DFT results

Formula & Space group & Case & Theory & Remark & Result & measured \\
\hline
LaB₃O₆ (lanthanum metaborate) & P2₁ & - & HSE06 & - & E_f -2.88 eV/atom & - \\
intermetallic Ni₃Pt₅Al₈ & Pm-3m & - & PBE & - & modulus of elasticity in shear 40 GPa; Young's modulus (Y) 111 GPa & - \\
CsMgBr₃ (cesium magnesium bromide) & P6₃/mmc & - & r2SCAN+rVV10 & - & V/N 31.8 Å³ per atom & - \\
Cs2KCuF6 & Fm-3m & - & r2SCAN & - & crystal density 4.47 g/cm^3; decomposition energy (negative if stable) -43 meV/atom; atomization energy per atom 3.74 eV/atom & - \\
AgCrSe₂ (silver chromium diselenide) & Fd-3m & - & PBE & - & crystal density 6.59 g/cm^3; decomposition energy (negative if stable) 97 meV/atom; atomization energy per atom 3.26 eV/atom; total density of states (TDOS) at EF 0.09 per eV per atom & - \\
Sr2Co2O5 & Amm2 & - & r2SCAN+U & - & V/N 13.2 Å³ per atom & Sr2Co2O5 (Ima2): volume = 13.36 Å³/atom (diffraction) \\
intermetallic LiTi₂Pd & Fm-3m & - & PBE & - & net spin moment 0.43 Bohr magnetons per atom & - \\
intermetallic YIrSn & P-62m & - & r2SCAN & - & V/N 21.1 Å³ per atom & - \\
RbFeO₂ (rubidium ferrite) & P2₁2₁2₁ & - & r2SCAN & - & E_f -1.79 eV/atom & - \\
Li5OBr3 & Pmm2 & - & PBE & - & net spin moment 0.00 Bohr magnetons per atom & - \\
CrB-type molybdenum monoboride & - & - & r2SCAN & - & crystal density 8.61 g/cm^3; decomposition energy (negative if stable) 12 meV/atom; atomization energy per atom 6.42 eV/atom; total density of states (TDOS) at EF 0.43 per eV per atom & density = 8.4 g/cm³ (β) \\
MnLi₂TeO₆ & P-31c & - & HSE06 & - & calculated direct gap Eg^dir 4.54 eV & - \\
Tm5Al2Ge & Fmmm & - & r2SCAN & - & crystal density 8.34 g/cm^3; decomposition energy (negative if stable) 38 meV/atom; total density of states (TDOS) at EF 0.56 per eV per atom & - \\
rubidium gold selenide RbAuSe₃ & C2/c & - & r2SCAN+rVV10 & - & crystal density 5.82 g/cm^3; atomization energy per atom 3.04 eV/atom & - \\
gadolinium scandium boride GdScB₄ & P6/mmm & - & r2SCAN & - & net spin moment 1.23 Bohr magnetons per atom & - \\
cesium potassium lanthanum chloride Cs₂KLaCl₆ & Fm-3m & - & HSE06 & - & calculated direct gap Eg^dir 6.35 eV & - \\
perovskite VCdO₃ & Pnma & double counting: following, kelvin: 600 & PBEsol+DMFT at 600 K, paramagnetic & - & charge gap of the paramagnetic DMFT solution 0.0 eV; DMFT mass renormalization 2.1; linear specific-heat coefficient γ (DMFT, per f.u.) 15.7 mJ/(mol K²); largest long-time local moment (z component, paramagnetic DMFT) 0.6 Bohr magnetons; largest unscreened (instantaneous) local moment along one axis within DMFT 1.58 Bohr magnetons & - \\
BiY₄O₄I & P4/mmm & - & r2SCAN+rVV10 & - & E_f -3.06 eV/atom & - \\
lithium lanthanum technetium oxide LiLaTc₂O₆ & R32 & - & r2SCAN & - & largest atomic magnetic moment 1.48 Bohr magnetons; μ_0M_s 0.00 T; FM stabilisation energy against the most favourable competing order -297 meV per magnetic atom & - \\
TlInO2 & R-3m & - & r2SCAN & - & E_f -1.34 eV/atom & - \\
barium manganese iron antimonide Ba₂Mn₃FeSb₄ & Cmme & - & r2SCAN & - & E_f -0.64 eV/atom & - \\
MnF3 & R-3 & transition: Curie & PBE force theorem & - & Curie–Weiss temperature from the magnetic force theorem 289 K; magnon bandwidth from the magnetic force theorem 102 meV; Dsw (magnetic force theorem) 46 meV Å² & MnF3 (C2/c): Curie-Weiss temperature = 8 K \\
V3O5 & Cmcm & - & PBE & - & largest atomic magnetic moment 1.32 Bohr magnetons; μ_0M_s 0.65 T; modulus of the electron spin polarization P(EF) 100 %; FM stabilisation energy against the most favourable competing order 8 meV per magnetic atom & V3O5 (P2/c): ordered moment = 1.28 μB (for V, 1.5 K, neutron powder diffraction) \\
lead bismuth sulfide PbBi₂S₄ & R-3m & - & r2SCAN & - & V/N 27.1 Å³ per atom & PbBi2S4 (Pnma): volume = 25.03 Å³/atom (diffraction) \\
rubidium thallium rhenium oxide RbTlRe₂O₈ & I-4 & - & r2SCAN+rVV10 & - & crystal density 6.15 g/cm^3; decomposition energy (negative if stable) 0 meV/atom; atomization energy per atom 5.35 eV/atom & - \\
rubidium manganese arsenide Rb₂MnAs₂ & Ibam & - & r2SCAN & - & magnetization μ_0M (r2SCAN) 0.21 T & - \\
niobium vanadium iodide NbVI₆ & P-31m & - & r2SCAN+rVV10 & the magnetic order is undecided & net spin moment 0.00 Bohr magnetons per atom & - \\
silver manganese oxide AgMn₃O₆ & C2/m & - & r2SCAN+U & the magnetic order is undecided & net spin moment 1.00 Bohr magnetons per atom & - \\
Ca₂Pb (dicalcium plumbide) & Pnma & - & HSE06 & - & calculated electronic band gap 0.37 eV & band gap = 0.46 eV (PbCl2 type) \\
cerussite (lead carbonate) & - & - & PBE & - & crystal density 6.28 g/cm^3; decomposition energy (negative if stable) -65 meV/atom; atomization energy per atom 5.43 eV/atom & density = 6.6 g/cm³ (cerussite, 298 K), cohesive energy = 2358.3 kJ/mol (298 K) \\
cesium sodium vanadium telluride Cs₂NaVTe₄ & C2 & - & r2SCAN+rVV10 & - & V/N 41.8 Å³ per atom & - \\
NaBiP2S6 & R3 & - & r2SCAN+rVV10 & - & E_f -0.57 eV/atom & - \\